compound  symmetry  method  remark  result  experiment
Li4S3O  P3m1  DFT (PBE)  doubtful  mean clamped-ion dielectric constant 5.164; directionally averaged long-wavelength refractive index 2.272  -
double perovskite Sr2AlTaO6  -  DFT (PBE)  -  mean clamped-ion dielectric constant 4.341  -
AlInGa2O6  R3  DFT (PBEsol)  -  mean clamped-ion dielectric constant 4.247; directionally averaged long-wavelength refractive index 2.061; n_e − n_o -0.054  -
Sc2InGa2N5  Imm2  DFT (PBEsol)  -  mean clamped-ion dielectric constant 9.363; directionally averaged long-wavelength refractive index 3.060  -
Zr3TiO8  I-42m  DFT (PBEsol)  -  mean clamped-ion dielectric constant 5.796; directionally averaged long-wavelength refractive index 2.408; n_e − n_o -0.146  -
α-quartz-type GaAsO4  P3_121  DFT (PBEsol)  -  mean clamped-ion dielectric constant 3.175; directionally averaged long-wavelength refractive index 1.782; n_e − n_o 0.034  -
NaLiAl2O4  C222_1  DFT (PBEsol)  -  mean clamped-ion dielectric constant 2.698; directionally averaged long-wavelength refractive index 1.643  -
Rb2PtCl3Br3  R3m  DFT (PBE)  -  mean clamped-ion dielectric constant 3.344  -
ScAlO3  R3c  DFT (PBE)  -  mean clamped-ion dielectric constant 4.208; directionally averaged long-wavelength refractive index 2.051; n_e − n_o -0.061  -
BaSrTi2O6  Fm-3m  DFT (PBEsol)  -  mean clamped-ion dielectric constant 6.576; directionally averaged long-wavelength refractive index 2.564; n_e − n_o 0.000  Ba0.5Sr0.5TiO3 (alloy, Pm-3m): electronic permittivity 5.72 (298 K, square of refractive index, film deposited at 40% OMR, refractive index squared); Ba0.5Sr0.5TiO3 (alloy, cubic perovskite, Pm-3m): refractive index 2.19 (at 850 nm, 298 K, average over 800-900 nm, polycrystalline PLD film on quartz, transmittance)
half-Heusler TiNiSi  -  DFT (PBE)  doubtful  mean clamped-ion dielectric constant 21.66; directionally averaged long-wavelength refractive index 4.655  -
TiGeO4  Cmmm  DFT (PBEsol)  doubtful  mean clamped-ion dielectric constant 5.975  -
Na3LiF4  Pm-3m  DFT (PBE)  -  mean clamped-ion dielectric constant 1.898; directionally averaged long-wavelength refractive index 1.378; n_e − n_o 0.000  -
rock-salt RbH  Fm-3m  DFT (PBE)  -  mean clamped-ion dielectric constant 2.855; directionally averaged long-wavelength refractive index 1.690; n_e − n_o 0.000  -
zinc-blende ZnS  F-43m  DFT (PBEsol)  -  mean clamped-ion dielectric constant 6.064; directionally averaged long-wavelength refractive index 2.463; n_e − n_o 0.000  electronic permittivity 5.13 (cubic), refractive index 2.36 (cubic, polycrystal, at 600 nm, CVD, hot isostatically pressed, multispectral grade); ZnS (wurtzite, P63mc): size of the birefringence 0.02
Pb2SeSO6  Pm  DFT (PBEsol)  -  mean clamped-ion dielectric constant 4.748; directionally averaged long-wavelength refractive index 2.179  -
CsKBa4As2Br4  Imm2  DFT (PBE)  doubtful  mean clamped-ion dielectric constant 4.779  -
rhombohedral perovskite LaAlO3  -  DFT (PBE)  -  mean clamped-ion dielectric constant 4.703  electronic permittivity 4.51 (perovskite, single crystal, FTIR reflectivity with factorized TO-LO fit)
Ba4I5Cl3  Pm  DFT-LDA  -  mean clamped-ion dielectric constant 4.252; directionally averaged long-wavelength refractive index 2.062  -
MgGeTiSnO6  R3  DFT (PBE)  doubtful  mean clamped-ion dielectric constant 5.582; directionally averaged long-wavelength refractive index 2.362  -
N-phase NaNbO3  -  DFT (PBEsol)  -  mean clamped-ion dielectric constant 5.418; directionally averaged long-wavelength refractive index 2.328; n_e − n_o -0.066  -
Cd2As3P  C2  DFT (PBEsol)  doubtful  mean clamped-ion dielectric constant 14.63; directionally averaged long-wavelength refractive index 3.825  -
ScInGaN3  P3m1  DFT (PBEsol)  -  mean clamped-ion dielectric constant 9.469  -
Na3LiI4  Pm-3m  DFT (PBEsol)  -  mean clamped-ion dielectric constant 3.636; directionally averaged long-wavelength refractive index 1.907; n_e − n_o 0.000  -